hcp La in #194; DFT-r2SCAN; average volume per atom: 37.9 Å^3/atom; vs expt.: La (Fm-3m): volume 37.30 Å³/atom (diffraction)
YGe2TaO6 in #225; DFT-PBEsol; average volume per atom: 13.9 Å^3/atom
RuNiAl2 in P4/mmm; SevenNet-l3i5 (machine-learned potential) (remark: without LO-TO splitting); highest optical phonon frequency at Γ: 318 cm^-1
SiGe in #194; vdW-DF-C09; average volume per atom: 18.3 Å^3/atom